Computed values

DFT-HSE06 gives rhombohedral CuO₂Sm (011̄2) (No. 166) (terminated by O over SmCu, from the bulk band edges) (remark: 4f levels left out) an ionization energy of 5.43 eV.

DFT-r2SCAN gives the (110) surface of BaSi6ON8 (Imm2) (ending in half a plane of Ba over N, from the bulk band edges) an ionization energy of 5.02 eV.

DFT-HSE06 predicts that rhombohedral molybdenum(IV) sulfide (0001) (terminated by S over Mo, from the bulk band edges) has an ionization energy of 5.60 eV. When MoS2 (2H monolayer, P63/mmc) is measured, the ionisation energy is 6.02 eV (monolayer, UPS).

DFT-r2SCAN predicts that the (110) surface of LuBiO4 (C2/c) (ending in O over Bi, from the bulk band edges) has an ionization energy of 6.33 eV.

DFT-r2SCAN predicts that orthorhombic KO₆Se₂Y (101) (No. 62) (terminated by O over 2 K, from the bulk band edges) has an ionization energy of 5.77 eV.

DFT-HSE06 gives orthorhombic Hf₂N₄Zr (001) (No. 63) (terminated by half a plane of ZrN over N, from the bulk band edges) an ionization energy of 5.47 eV.

r2SCAN+rVV10 gives the (100) surface of BiCuSe2 (Pnma) (ending in Se over Se and Bi, from the bulk band edges) an ionization energy of 4.42 eV.

DFT-r2SCAN predicts that half-Heusler PtSnTh (100) (terminated by half a plane of Pt over ThSn, from the bulk band edges) has an ionization energy of 4.25 eV.

DFT-HSE06 gives orthorhombic InS₄Sb (010) (No. 74) (terminated by half a plane of SbS₂ over S, from the bulk band edges) an ionization energy of 7.14 eV.

DFT-HSE06 gives hexagonal BaIn₂P₂ (0001) (No. 194) (terminated by half a plane of Ba over P, from the bulk band edges) (remark: The ionisation energy lies outside the usual range, so it may be wrong) an ionization energy of 1.05 eV.

DFT-HSE06 gives rock-salt aluminum nitride (110) (terminated by half a plane of AlN over AlN, from the bulk band edges) an ionization energy of 5.61 eV. In experiments on AlN (P63mc), the ionisation energy is 9.5 eV (air-exposed epitaxial film, unchanged after sputter and anneal, synchrotron ARUPS).

DFT-r2SCAN predicts that the (001) surface of Ca2TiO4 (I4/mmm) (ending in O over Ca, from the bulk band edges) has an ionization energy of 4.57 eV.